We ran HSE06 hybrid DFT on spiroffite (Mn₂Te₃O₈) and found that its calculated minimum direct energy gap is 3.65 eV.

When a (101̄0)-oriented Y₃Pd₂In₃ surface (P6̄2m, No. 189) is calculated with r2SCAN meta-GGA, the E_vac − EF is 3.82 eV.

When an isolated Cu solute atom in RuRh₇ (Fm3̄m, No. 225) is calculated with r2SCAN meta-GGA, the enthalpy of dissolution per Cu atom is -0.33 eV, the solution enthalpy ΔH_sol of Cu at the solid solubility limit is -0.33 eV, the lattice volume change per dissolved copper atom is -1.4 Å³ and the heat of solution at saturation minus that from the element is 0.00 eV.

We ran r2SCAN meta-GGA on MgCd₂O₃ (P3̄m1, No. 164) and found that its hole self-trapping energy is 0.131 eV and its depth of the in-gap state of the self-trapped hole is 0.79 eV.

When LaIrO₄ (P2₁/c, No. 14) is calculated with r2SCAN meta-GGA (remark: with most of the surface rearranged), the ⟨γ⟩_Wulff is 0.769 J/m^2, the flatness of the Wulff construction is 1.27, the elongation of the equilibrium crystal habit is 1.11 and the formation energy of a 5 nm nanoparticle is -1.864 eV atom⁻¹.

We ran r²SCANh on Ag₈Zn₄MnSc₃F₂₈ (Pm, No. 6) and found that its density ρ is 5.07 g/cm^3 and its E_hull (compound itself excluded from the hull) is 11 meV per atom.

We ran r2SCAN meta-GGA on a (101)-oriented GdNiC₂ surface (Amm2, No. 38) and found that its surface energy is 1.71 J/m^2.

We ran r²SCAN+rVV10 on pyrochlore La₂Hf₂O₇ and found that its magnetization M is 0.00 Bohr magnetons per atom.

When In₂Cr₃O₈ (C2/m, No. 12) is calculated with HSE06 hybrid DFT, the calculated band gap is 0.66 eV.

When Fe₃Ni₆Ga (Cmmm, No. 65) is calculated with r2SCAN meta-GGA, the highest magnetic moment on any atom is 3.06 μ_B, the magnetization is 1.25 T, the magnitude of the spin polarisation of the Fermi-level density of states is 45 % and the energy change from FM to the most stable non-FM ordering is 9 meV per magnetic atom.

We ran the study of a defect (r²SCAN, along one configuration coordinate) on Bi on Si's site in Cu2ZnSiTe2Se2 (C2) and found that its FWHM of the defect emission band at 300 K is 0.15 eV.

When a (011)-oriented low-cristobalite GaPO₄ surface is calculated with r2SCAN meta-GGA, the valence band maximum below the vacuum level is 8.23 eV.

We ran r2SCAN meta-GGA on the Beᵢ defect in τ4-FeAl₃Si₂ (Pbcn, No. 60) and found that its binding energy of a single interstitial Be atom is -0.93 eV, its relaxation volume Ω_rel of an interstitial beryllium atom is 9.2 Å³ and its M_tot(host cell + one Be atom) − M_tot(host cell) is 0.00 μ_B.

When W₃B₂ (P4/mbm, No. 127) is calculated with r2SCAN meta-GGA, the shear modulus G is 195 GPa and the Young's modulus E is 493 GPa.

When Sc₃ZnGa₂ (Cmcm, No. 63) is calculated with r2SCAN meta-GGA, the shear modulus G is 52 GPa and the Young's modulus E is 128 GPa.

We ran HSE06 hybrid DFT on PbGaO(BO₃) (Pnma, No. 62) and found that its HSE06 minimum same-k energy spacing from the lowest conduction band to the next near the conduction band minimum (up to 5 eV) is 0.25 eV.

We ran a search for hops corrected in HSE06 (with a learned potential, which alone relaxed some or all structures) on BaCo₂V₂O₈ (I4₁/acd, No. 142) and found that its HSE06-calculated migration energy Em of Cu_i along the easiest route is 1.007 eV.

When a (130)-oriented Ca₂ZnAs₂ surface (Cmc2₁, No. 36) is calculated with r2SCAN meta-GGA, the surface energy is 0.74 J/m^2.

When Sc₂S (R3̄m, No. 166) is calculated with r²SCAN+rVV10, the average volume per atom is 20.4 Å³ per atom.

When Fe6CoSi (P4/mmm) is calculated with r2SCAN meta-GGA, the highest magnetic moment on any atom is 2.66 μ_B, the magnetization is 2.17 T, the magnitude of the spin polarisation of the Fermi-level density of states is 35 % and the energy change from FM to the most stable non-FM ordering is 69 meV per magnetic atom.

When a (001)-oriented Cu₂MgGeSe₄ surface (I4̄2m, No. 121) is calculated with HSE06, as a correction to r²SCAN+rVV10, the HSE06-calculated ionization energy (IE) is 5.36 eV and the depth of the HSE06 conduction band edge below the vacuum level at the most stable surface is 4.10 eV.

When BiAlO₃ (Pcca, No. 54) is calculated with r2SCAN meta-GGA, the shear modulus G is 53 GPa and the Young's modulus E is 135 GPa.

We ran r2SCAN meta-GGA on HoAlO₃ perovskite (remark: 4f moments left out) and found that its magnetization M is 0.00 Bohr magnetons per atom.

We ran HSE06, as a correction to r²SCAN+rVV10 on a (112̄2)-oriented Hg₃SnO₂F₆ surface (P3̄m1, No. 164) and found that its IP (HSE06, most stable facet) is 8.76 eV and its HSE06 electron affinity is 5.41 eV.

When La₄Si₃ (I4̄3d, No. 220) is calculated with r2SCAN meta-GGA, the average volume per atom is 29.1 Å³ per atom.

We ran r2SCAN meta-GGA on MgPtP (Pnma, No. 62) (non-spin-polarized) and found that its E_form is -0.70 eV atom⁻¹.

We ran r2SCAN meta-GGA on a neutral Cu vacancy in Cu4SnP10 (R3m) and found that its change in net magnetic moment per vacancy is 0.00 μ_B.

We ran HSE06 with spin-orbit coupling where it matters, at 300 K on Mg₂Ti₃O₈ (P6₃mc, No. 186) and found that its density of states effective mass for electrons mde with the HSE06 hybrid functional is 7.01 m_0.

We ran r2SCAN meta-GGA on CdHfN₂ (P3m1, No. 156) and found that its shear modulus G is 64 GPa and its Young's modulus E is 171 GPa.

When the (331) surface of NbFeSb (F-43m) (no spin) is calculated with r²SCAN+rVV10 (remark: may be polar), the surface energy is 2.50 J/m^2.

We ran an optimally tuned hybrid with spin-orbit coupling on monoclinic Li2ZrO3 (C2/c) and found that its calculated band gap is 6.40 eV. When it is measured, the smallest direct gap is 5.5 eV (powder, UV-vis diffuse reflectance).

When ZnMoN2 (P63mc) (compare: mixture) is calculated with DFT (PBEsol), the Eg (PBEsol) is 0.00 eV.